| Formula | Space group | Case | experimental value | Functional | Remark | Result |
|---|---|---|---|---|---|---|
| CV₂ | P-3m1, #164 | +2.4% strain applied along the [11-20] axis | unstrained CV2 (Pbcn): volume = 10.99 Å³/atom (diffraction) | HSE06 | - | volume 10.5 Å³ per atom |
| GaAl₃N₂P₂ | Pm, #6 | - | - | r2SCAN | - | shortest distance from P to its first shell of neighbours 2.281 Å; longest distance from P to its first shell of neighbours 2.365 Å |
| BaCaTiSe₄ | P4/nbm, #125 | - | - | PBEsol | - | mean electron effective mass 1.29 electron masses |
| SrHSI | P6₃mc, #186 | keeping the SrHSBr lattice | - | r2SCAN | without LO-TO splitting | highest zone-center phonon frequency 2704 cm⁻¹ |
| BaMn₂SbAs | I4mm, #107 | - | - | HSE06 | not the ground state; doubtful: it relaxed to a cell whose proportions differ from the given one's by over 8%; without LO-TO splitting | highest zone-center phonon frequency 200 cm⁻¹ |
| HfTiZnIn | P4mm | - | - | LDA | - | volume 17.3 Å³ per atom |
| V₃Ni₂ | I4/mmm, #139 | uniaxial strain ∥ [001]: +2%, transverse dimensions constant | - | vdW-DF3-opt1 | - | density of states within about 0.2 eV of the Fermi level 0.918 states/eV per atom; energy relative to the unstrained cell 5.383 meV/atom; uniaxial stress, positive in tension 7.398 GPa |
| InGaSSe | R3m, #160 | - | - | vdW-DF-cx | - | formation energy -0.57 eV per atom |